In3AlP3As (#38)
functional: HSE06
average volume per atom: 25 Å³ per atom

lithium mercury bromide LiHgBr3 (#12), (001) biaxial strain, ε = +0.5%
functional: rVV10
average volume per atom: 29 Å³ per atom

ZrS3 (P21/m), +1.5% uniaxial strain along [010]
functional: r2SCAN+D3(BJ)
average volume per atom: 21 Å³ per atom

sperrylite (platinum diarsenide)
functional: HISS+SOC
average volume per atom: 18 Å³ per atom
experiment: volume = 17.70 Å³/atom (diffraction)

V5Cr intermetallic (#65)
functional: HSE06
remark: doubtful: it relaxed to a cell whose proportions differ from the given one's by over 8%
average volume per atom: 13 Å³ per atom

scandium indium nitride ScInN2 (#166), under 10 GPa
functional: PET-OMAD-S (machine-learned potential)
average volume per atom: 11 Å³ per atom

CdZn3GeO6 (#160)
functional: PBEsol
average volume per atom: 12 Å³ per atom

Be4Se3S (#38)
functional: r2SCAN+D3(BJ)
average volume per atom: 17 Å³ per atom

chalcopyrite copper gallium ditelluride (#122), [001] axis strained uniaxially by +1.5%
functional: MACE-MPA-0 (machine-learned potential)
average volume per atom: 28 Å³ per atom

silicon(IV) selenide (#72), under 6 GPa
functional: r2SCAN+D3(BJ)
average volume per atom: 22 Å³ per atom
experiment: SiSe2 (Ibam) at ambient pressure: volume = 28.25 Å³/atom (diffraction)

Ti3S2Te4 (#156), under 4 GPa
functional: BEEF-vdW
average volume per atom: 23 Å³ per atom

MgIr3 intermetallic (#44), (001) biaxial strain, ε = -2.25%
functional: PET-OMat-S (machine-learned potential)
average volume per atom: 14 Å³ per atom